Simulation summary

## CuAgHgSnS4 (I-4, no. 82)
DFT-PBEsol results
lowest zone-centre optic mode frequency (negative when imaginary): 33.86 cm^-1

## magnesium mercury zinc sulfide Mg2Hg2ZnS5 (R3m, no. 160)
HISS+SOC results
computed E_g (direct): 1.929 eV
directional harmonic mean hole mass ⟨1/m_h*⟩⁻¹: 0.451 m₀

## zinc blende beryllium sulphide (F-43m, no. 216)
DFT-r2SCAN results
highest phonon frequency at q = 0 for the cell used in the calculation: 660.6 cm^-1

## Sc8Zr2ZnHg intermetallic (I4/mmm, no. 139)
DFT-HSE06 results
atomic volume: 23.4 Å^3/atom

## Ti3WRu4 (Pmmm)
PET-MAD-S 1.6 (machine-learned potential) results
formation energy from the elements: -0.58 eV atom⁻¹

## Nb2RuCo (P4/mmm)
PET-OMat-S (machine-learned potential) results
lowest zone-centre optic mode frequency (negative when imaginary): 100.5 cm^-1

## scandium indium aluminum nitride Sc4InAl3N8 (R3m, no. 160)
DFT-PBEsol results
directional harmonic mean hole mass ⟨1/m_h*⟩⁻¹: 0.574 m₀
Voigt–Reuss–Hill shear modulus: 154.6 GPa
E_Hill: 376.2 GPa
elastic stiffness coefficient c11: 437.6 GPa
elastic stiffness coefficient c12: 127.6 GPa

## BeCdGe2P4 (I-4, no. 82)
GW (G₀W₀@PBE) results
computed energy band gap: 1.69 eV

## Cu6MgAl intermetallic (Fm-3m, no. 225)
PET-OMat-S (machine-learned potential) results
bulk modulus B_0: 126 GPa

## niobium iridium silicide NbIr3Si4 (R3, no. 146)
DFT-PBEsol results
bulk modulus B_0: 140 GPa

## Ga4TeS3 (P3m1), -0.75% biaxial strain in the (0001) plane
PET-MAD-S 1.6+D3(BJ) (machine-learned potential) results
remark: without LO-TO splitting
maximum zone-center phonon frequency (no LO-TO splitting): 349 cm^-1

## AlB2-type CrB2 (P6/mmm), +2.25% biaxial strain in the (11-20) plane
DFT-r2SCAN results
net spin moment: 0.70 Bohr magnetons per atom

## Sc2AuAl (P4/mmm)
DFT-r2SCAN results
atomic volume: 19.5 Å^3/atom

## Sr2SnO3Se (Ama2, no. 40)
DFT-r2SCAN results
remark: without LO-TO splitting
maximum zone-center phonon frequency (no LO-TO splitting): 655 cm^-1

## cesium indium telluride CsInTe2 (C2, no. 5)
DFT (LDA) results
remark: doubtful: it includes the strain energy of another functional's geometry
formation energy from the elements: -0.64 eV atom⁻¹

## Ta4P4Te3Se (C2)
DFT-r2SCAN results
computed energy band gap: 0.00 eV

## PdAu2Zn2 intermetallic (R-3m, no. 166), P = 6 GPa
vdW-DF-cx results
density of electronic states g(E) within roughly 0.2 eV on either side of the Fermi level: 0.215 states/eV per atom

## CuO (copper(II) oxide) (P42/mmc, no. 131), +2.4% axial strain in the [001] direction
DFT (LDA) results
density of electronic states g(E) within roughly 0.2 eV on either side of the Fermi level: 0.561 states/eV per atom
mean Fermi speed: 3.010 10⁵ m/s
total energy per atom referenced to zero strain: 4.558 meV atom⁻¹
applied uniaxial stress (σ > 0 for tension): 5.935 GPa

## CdI2-type silicon disulfide
r2SCAN+D3(BJ) results
lowest zone-centre optic mode frequency (negative when imaginary): 241.8 cm^-1

## Na3AgCl3Br (Pm-3m, no. 221)
AM05 results
atomic volume: 23.0 Å^3/atom

## gallium aluminum nitride Ga2AlN3 (I-4m2, no. 119), ε_biax = -2.25% in the (110) plane, all other strains zero
DD-RSH-CAM results
computed E_g (direct): 4.701 eV
measured: Ga2AlN3 (alloy, P63mc): band gap = 4.09 eV (film, photoluminescence peak)

## Ba4ZnAl intermetallic (P4/mmm, no. 123)
DFT (LDA) results
atomic volume: 38.9 Å^3/atom

## La3NOS2 (C2/m, no. 12), +2.25% shear, axes [100] and [010]
PBE0 results
computed E_g (direct): 3.648 eV

## TiNiCuAl intermetallic (F-43m, no. 216), -1% biaxial strain parallel to (001)
HSE12s results
computed energy band gap: 0.00 eV